Simulation summary

When Mn2Ga5 in P4/mbm is calculated with hybrid DFT (HSE06), the net spin moment is 0.96 Bohr magnetons per atom. Experiment gives Mn2Ga5 (P4/mbm) a saturation moment per atom of 0.3871 μB (magnetisation measurement).

When Hf3V2S10 in C2/m is calculated with DFT (LDA), the net spin moment is 0.13 Bohr magnetons per atom.

We ran hybrid DFT (HSE06) on the SrRuFeGe2 (100) surface in I-4m2, No. 119 (6.1 Å thick film) and found that its net spin moment is 0.69 Bohr magnetons per atom.

We ran DFT (LDA) on V2OF4 in C2/c, No. 15 and found that its net spin moment is 0.57 Bohr magnetons per atom.

We ran DFT (r2SCAN) on Ta2WCo12 in I4/m, No. 87 and found that its net spin moment is 1.09 Bohr magnetons per atom.

When the RhCo4Al5 (101) surface in P4/mmm, No. 123 (11.2 Å thick film) is calculated with DFT (PBEsol), the net spin moment is 0.17 Bohr magnetons per atom.

When the KSr2RuO5 (010) surface in Immm, No. 71 (12.2 Å thick film) is calculated with hybrid DFT (HSE06) (remark: not the ground state), the net spin moment is 0.33 Bohr magnetons per atom.

We ran DFT (r2SCAN) on MgFeO2 in P4/mmm, No. 123 and found that its net spin moment is 1.00 Bohr magnetons per atom.